DFT results

According to MACE-MPA-0 (machine-learned potential), rutile germania has a formation energy of -1.78 eV/atom. In experiments on it, the formation enthalpy is -580.1 kJ/mol, or -2.004 eV/atom (298.15 K).

At the PBEsol level, Ga2MgSrZn (space group I-4m2) (1 GPa) shows a lowest optical phonon frequency at Γ (imaginary shown as negative) of 93.14 1/cm.

At the PBEsol level, CuHfMoZr (space group P4mm) shows a θ_D from elastic constants of 284.0 K.

At the PBEsol level, AuHfNiTi (space group P4mm) (remark: without LO-TO splitting) shows a highest optical phonon frequency at Γ of 243 1/cm.

According to LDA, Mg2PdO4 (space group Cmmm) has a volume of 10.5 Å3/atom.

According to r2SCAN, YCuZnAl (space group R3m) (on the lattice of CaCuZnAl) has an average DOS within approximately ±0.2 eV of the Fermi level of 0.515 states/eV per atom, an average Fermi velocity of 5.280 10⁵ m/s, a Drude plasma energy ħω_p averaged over directions of 4.825 eV, an intraband plasma energy for polarisation parallel to the basal plane of 5.262 eV, a ħω_p,c of 3.804 eV and a ρ × λ (directional average) of 14.62 10⁻¹⁶ Ω m².

At the r2SCAN level, Ta2CdC (space group P63/mmc) shows a volumetric mass density of 13.05 g cm⁻³, a ⟨d_NN⟩ of 2.388 Å, an a-axis lattice constant of 3.125 Å, a c-axis length of 14.63 Å and an avg. NN distance at the Ta site (3 neighbors) of 2.168 Å.

At the MACE-MPA-0 (machine-learned potential) level, nickel carbodiimide (space group R-3m) (biaxial ε_∥ = -1.5%, (0001) plane) shows a Γ-point frequency of the computational cell's topmost phonon branch of 1965 1/cm, an E_strained − E_unstrained of 2.894 meV atom⁻¹ and an average in-plane stress (tensile positive) of -3.296 GPa.

According to r2SCAN, Al2NP (space group Cm) has an a-axis lattice constant of 11.42 Å, a cell length b of 3.460 Å, a c-axis length of 6.050 Å, a volumetric mass density of 2.800 g cm⁻³, a ⟨d_NN⟩ of 2.019 Å and an angle β between the conventional lattice vectors a and c of 100.9 °.

According to PBEsol, IrY (space group P6_3/mmc) has a formation energy of -0.65 eV/atom. In the lab, IrY (Pm-3m) shows a formation enthalpy of -0.683 eV/atom (powder, direct synthesis calorimetry at 1473 K).

According to r2SCAN, BeCdSSe (space group Pmm2) has a bulk modulus B of 70 GPa.

At the r2SCANh level, BCNa (space group P6_3/mmc) (biaxial ε_∥ = +3%, (0001) plane) shows a calculated direct gap E_g,dir of 2.053 eV.